HgInPS (space group No. 160); QSGW; theoretical direct band gap: 1.097 eV
bismuth thallium fluoride BiTlF₆ (space group No. 148); DD-r²SCANH+SOC; theoretical direct band gap: 6.111 eV
KAg₂PS₄ (space group No. 121); r2SCAN; theoretical direct band gap: 2.076 eV
scandium tantalum oxide ScTaO₄ (space group No. 119), -2.25% uniaxial strain along [001], other dimensions held; HSE06; theoretical direct band gap: 3.998 eV
sodium lithium lanthanum phosphide NaLi₂LaP₂ (space group No. 164); GW (G0W0@PBE); theoretical direct band gap: 1.673 eV
TiPtS₃Se (space group No. 156), -1.6% biaxial strain in the (0001) plane; SCAN (remark: doubtful: the gap is so narrow that the bands may be crossed or inverted); theoretical direct band gap: 0.452 eV
lithium oxide LiO (space group No. 189), at 9 GPa; PBEsol; theoretical direct band gap: 2.969 eV [lab value: LiO (P63/mmc) at ambient pressure: optical gap 3.0 eV (powder, 295 K, UV/Vis diffuse reflectance)]
potassium silver fluoride KAgF₆ (space group No. 166), at 3 GPa; PBEsol; theoretical direct band gap: 1.347 eV